Computed values

Q: What does HISS give for Sc2Te [I4/mmm] (+3% biaxial strain in the (001) plane, other dimensions held)?
A: The theoretical E_g is 0.0 eV.

Task: estimate the HISS result for AlGe2Sb [I-42d] ((001) in-plane biaxial strain of -0.8%).
Answer: theoretical E_g 1.0 eV

Q: What does r2SCAN+D3(BJ) give for YBi3O2S4 [Cm]?
A: The theoretical E_g is 1.8 eV.

Q: What does hybrid DFT (HSE06) give for Sc5GaN6 [P2/m]?
A: The theoretical E_g is 1.4 eV.

Q: What does DD-r2SCANH give for KLi2F3 [I4/mmm]?
A: The theoretical E_g is 12.9 eV.

Task: estimate the DFT (r2SCAN) result for In7P2As2Sb3 [R3m].
Answer: theoretical E_g 0.0 eV

Task: estimate the rVV10 result for 4H-SnS2 [P63mc].
Answer: theoretical E_g 0.8 eV
In experiments on SnS2 (P63mc), the band gap is 2.22 eV (4-layer polytype, optical absorption).

Task: estimate the DD-RSH-CAM result for Sn2ZrF8 [C2/m] (+2.4% biaxial strain in the (001) plane, other dimensions held).
Answer: theoretical E_g 7.1 eV

Task: estimate the PBEsol0 result for MgCdZn3Te5 [Imm2].
Answer: theoretical E_g 2.7 eV

Q: What does MVS give for B3 MgS?
A: The theoretical E_g is 4.6 eV.

Task: estimate the hybrid DFT (HSE06) result for SrSiN2 [Cmce] (constrained to the BaSiN2 lattice).
Answer: theoretical E_g 3.3 eV
As measured, unstrained SrSiN2 (P21/c) has a band gap of 4.2 eV (powder, diffuse reflectance).

Task: estimate the hybrid DFT (HSE06) result for YCd2AsO6 [R3] (on the lattice of YCd2SbO6).
Answer: theoretical E_g 3.0 eV